Compound, Symmetry, Theory, Remark, Result, experiment
titanite-type CaSi2O5, C2/c, HSE, -, G (polycrystalline average) 84.0 GPa; polycrystalline elastic modulus E 218 GPa; Poisson's ratio of a randomly oriented polycrystal 0.297; elastic constant C11 269 GPa; elastic constant C12 92.4 GPa; elastic constant C13 94.4 GPa, -
FeGe(OH)6, P1, r²SCAN, -, G (polycrystalline average) 51.0 GPa; polycrystalline elastic modulus E 127 GPa; Poisson's ratio of a randomly oriented polycrystal 0.248, -
spinel CdCr2Se4, Fd-3m, r²SCAN+D3, D3 may have made this false, G (polycrystalline average) 27.5 GPa; polycrystalline elastic modulus E 73.8 GPa; Poisson's ratio of a randomly oriented polycrystal 0.340; elastic constant C11 99.7 GPa; elastic constant C12 65.2 GPa; elastic constant C13 65.2 GPa, -
permingeatite (Cu3SbSe4), -, RPBE, -, G (polycrystalline average) 19.6 GPa; polycrystalline elastic modulus E 52.0 GPa; Poisson's ratio of a randomly oriented polycrystal 0.328; elastic constant C11 68.2 GPa; elastic constant C12 41.9 GPa; elastic constant C13 41.7 GPa, "shear modulus 19 GPa (298 K), Young's modulus 53 GPa (298 K), Poisson's ratio 0.3 (polycrystal, 96.6% dense, 295 K, from measured sound velocities)"
AlB2-type ZrB2, -, optB86b-vdW, -, G (polycrystalline average) 232 GPa; polycrystalline elastic modulus E 527 GPa; Poisson's ratio of a randomly oriented polycrystal 0.138; elastic constant C11 563 GPa; elastic constant C12 58.6 GPa; elastic constant C13 127 GPa, "shear modulus 220 GPa (ceramic), Young's modulus 500 GPa (ceramic, 298 K), Poisson's ratio 0.14 (298 K), C11 567.8 GPa (single crystal, 300 K), C12 56.9 GPa (single crystal, 300 K), C13 121 GPa (hexagonal)"
Al2Mg3Si3O12, No. 230, rev-vdW-DF2, -, G (polycrystalline average) 87.2 GPa; polycrystalline elastic modulus E 222 GPa; Poisson's ratio of a randomly oriented polycrystal 0.274; elastic constant C11 282 GPa; elastic constant C12 104 GPa; elastic constant C13 104 GPa, "shear modulus 89.6 GPa (pyrope, 298 K, Voigt-Reuss-Hill average), Poisson's ratio 0.274 (295 K, Voigt-Reuss-Hill average of measured elastic constants), C11 296 GPa (pyrope, single crystal, 298 K, adiabatic), C12 117 GPa (pyrope, garnet, single crystal, 298 K)"
KNbO3, Pm-3m, BEEF-vdW, -, G (polycrystalline average) 112 GPa; polycrystalline elastic modulus E 275 GPa; Poisson's ratio of a randomly oriented polycrystal 0.226; elastic constant C11 362 GPa; elastic constant C12 70.3 GPa; elastic constant C13 70.3 GPa, "C11 255 GPa (cubic, high-temperature cubic phase), C12 80 GPa (cubic perovskite)"
alpha-GaAsO4, -, r²SCAN, -, G (polycrystalline average) 22.9 GPa; polycrystalline elastic modulus E 57.2 GPa; Poisson's ratio of a randomly oriented polycrystal 0.247; elastic constant C11 55.2 GPa; elastic constant C12 22.4 GPa; elastic constant C13 24.2 GPa, "C11 59.3 GPa (by Brillouin spectroscopy, on a single crystal), C12 21.1 GPa (single crystal, Brillouin spectroscopy)"
rutile-type FeF2, -, optB88-vdW, -, G (polycrystalline average) 30.9 GPa; polycrystalline elastic modulus E 84.3 GPa; Poisson's ratio of a randomly oriented polycrystal 0.363; elastic constant C11 115 GPa; elastic constant C12 94.6 GPa; elastic constant C13 86.7 GPa, "C11 126.5 GPa (1.5 K), C12 98.72 GPa (1.5 K), C13 93.04 GPa (1.5 K)"
chalcopyrite ZnGeAs2, -, RPBE, -, G (polycrystalline average) 35.6 GPa; polycrystalline elastic modulus E 87.5 GPa; Poisson's ratio of a randomly oriented polycrystal 0.229; elastic constant C11 86.9 GPa; elastic constant C12 36.6 GPa; elastic constant C13 37.5 GPa, -
rock salt NiO, -, revPBE, -, G (polycrystalline average) 72.2 GPa; polycrystalline elastic modulus E 191 GPa; Poisson's ratio of a randomly oriented polycrystal 0.322; elastic constant C11 310 GPa; elastic constant C12 113 GPa; elastic constant C13 113 GPa, "shear modulus 90.8 GPa (at 298 K, from the elastic constants), Young's modulus 220 GPa (298 K, fully dense), Poisson's ratio 0.28 (single crystal, 298 K), C11 344.6 GPa (bunsenite, single crystal, 298 K), C12 125 GPa"
Ti3AlC2, P63/mmc, vdW-DF2, -, G (polycrystalline average) 114 GPa; polycrystalline elastic modulus E 270 GPa; Poisson's ratio of a randomly oriented polycrystal 0.180; elastic constant C11 314 GPa; elastic constant C12 65.6 GPa; elastic constant C13 60.2 GPa, "shear modulus 124 GPa, Young's modulus 297 GPa, Poisson's ratio 0.2"
orthorhombic BeSiN2, -, PBE0, -, G (polycrystalline average) 188 GPa; polycrystalline elastic modulus E 447 GPa; Poisson's ratio of a randomly oriented polycrystal 0.190; elastic constant C11 530 GPa; elastic constant C12 129 GPa; elastic constant C13 84.7 GPa, -
B2 TlBr, -, PBE0, -, G (polycrystalline average) 8.40 GPa; polycrystalline elastic modulus E 22.2 GPa; Poisson's ratio of a randomly oriented polycrystal 0.324; elastic constant C11 38.2 GPa; elastic constant C12 12.5 GPa; elastic constant C13 12.5 GPa, "shear modulus 8.7 GPa, Young's modulus 24 GPa, Poisson's ratio 0.32, C11 37.8 GPa (cubic, single crystal, 293 K), C12 14.8 GPa (cubic, single crystal, 298 K)"
Co2SiO4, No. 62, LDA, -, G (polycrystalline average) 56.2 GPa; polycrystalline elastic modulus E 152 GPa; Poisson's ratio of a randomly oriented polycrystal 0.349; elastic constant C11 206 GPa; elastic constant C12 113 GPa; elastic constant C13 159 GPa, "shear modulus 62 GPa (olivine, single crystal, 298 K, isotropic average), Poisson's ratio 0.317 (300 K, isotropic, derived from measured elastic moduli)"
sphalerite ZnSe, -, r²SCAN+D3, -, G (polycrystalline average) 30.2 GPa; polycrystalline elastic modulus E 78.9 GPa; Poisson's ratio of a randomly oriented polycrystal 0.306; elastic constant C11 92.5 GPa; elastic constant C12 55.6 GPa; elastic constant C13 55.6 GPa, "shear modulus 29.1 GPa, Young's modulus 70 GPa, Poisson's ratio 0.29, C11 90 GPa (zincblende, 298 K), C12 48.8 GPa (cubic, 293 K)"
CsCl-type CdTm, No. 221, revPBE, -, G (polycrystalline average) 27.3 GPa; polycrystalline elastic modulus E 70.4 GPa; Poisson's ratio of a randomly oriented polycrystal 0.291; elastic constant C11 74.4 GPa; elastic constant C12 47.2 GPa; elastic constant C13 47.2 GPa, -
cubic BAs, -, HSEsol, -, G (polycrystalline average) 141 GPa; polycrystalline elastic modulus E 324 GPa; Poisson's ratio of a randomly oriented polycrystal 0.143; elastic constant C11 302 GPa; elastic constant C12 75.5 GPa; elastic constant C13 75.5 GPa, "shear modulus 128 GPa (zinc blende, single crystal, from measured elastic constants), Young's modulus 388 GPa (cubic, single crystal), Poisson's ratio 0.22 (cubic), C11 285 GPa (cubic, single crystal, 298 K), C12 79.5 GPa (cubic, single crystal, 298 K)"
rhombohedral perovskite AlPrO3, -, r²SCAN0, -, G (polycrystalline average) 128 GPa; polycrystalline elastic modulus E 321 GPa; Poisson's ratio of a randomly oriented polycrystal 0.254; elastic constant C11 386 GPa; elastic constant C12 150 GPa; elastic constant C13 106 GPa, -
titanium gallium nitride Ti2GaN, No. 194, vdW-DF3-opt2, -, G (polycrystalline average) 113 GPa; polycrystalline elastic modulus E 276 GPa; Poisson's ratio of a randomly oriented polycrystal 0.222; elastic constant C11 309 GPa; elastic constant C12 82.7 GPa; elastic constant C13 104 GPa, -
hcp Ho, P63/mmc, BEEF-vdW, -, G (polycrystalline average) 28.4 GPa; polycrystalline elastic modulus E 70.2 GPa; Poisson's ratio of a randomly oriented polycrystal 0.238; elastic constant C11 81.1 GPa; elastic constant C12 25.3 GPa; elastic constant C13 25.0 GPa, "shear modulus 26.7 GPa (hcp), Young's modulus 66.9 GPa (polycrystal, 298 K), Poisson's ratio 0.255 (derived from other measured elastic data), C11 76.5 GPa (295 K, measured values compiled by Hearmon), C12 26.1 GPa (hcp, 300 K), C13 21 GPa (hexagonal, single crystal, 298 K)"
C15 Al2Ca, -, revPBE, -, G (polycrystalline average) 38.8 GPa; polycrystalline elastic modulus E 93.8 GPa; Poisson's ratio of a randomly oriented polycrystal 0.208; elastic constant C11 106 GPa; elastic constant C12 27.2 GPa; elastic constant C13 27.2 GPa, "Young's modulus 85.5 GPa (nanoindentation), C11 97 GPa"
dysprosium vanadium oxide DyVO4, No. 141, r²SCAN+D3, -, G (polycrystalline average) 55.0 GPa; polycrystalline elastic modulus E 147 GPa; Poisson's ratio of a randomly oriented polycrystal 0.336; elastic constant C11 274 GPa; elastic constant C12 52.7 GPa; elastic constant C13 92.3 GPa, "C11 242 GPa (tetragonal I4_1/amd, 298 K, Brillouin scattering), C12 50 GPa (tetragonal I4_1/amd, 298 K, Brillouin scattering)"
C15 Cr2Nb, No. 227, vdW-DF3-opt2, -, G (polycrystalline average) 58.9 GPa; polycrystalline elastic modulus E 163 GPa; Poisson's ratio of a randomly oriented polycrystal 0.387; elastic constant C11 309 GPa; elastic constant C12 207 GPa; elastic constant C13 207 GPa, "shear modulus 79.6 GPa (experiment quoted from Chu et al. 1995), Young's modulus 220 GPa (Laves, 298 K, approximate value), Poisson's ratio 0.34 (experiment quoted from Chu et al. 1995)"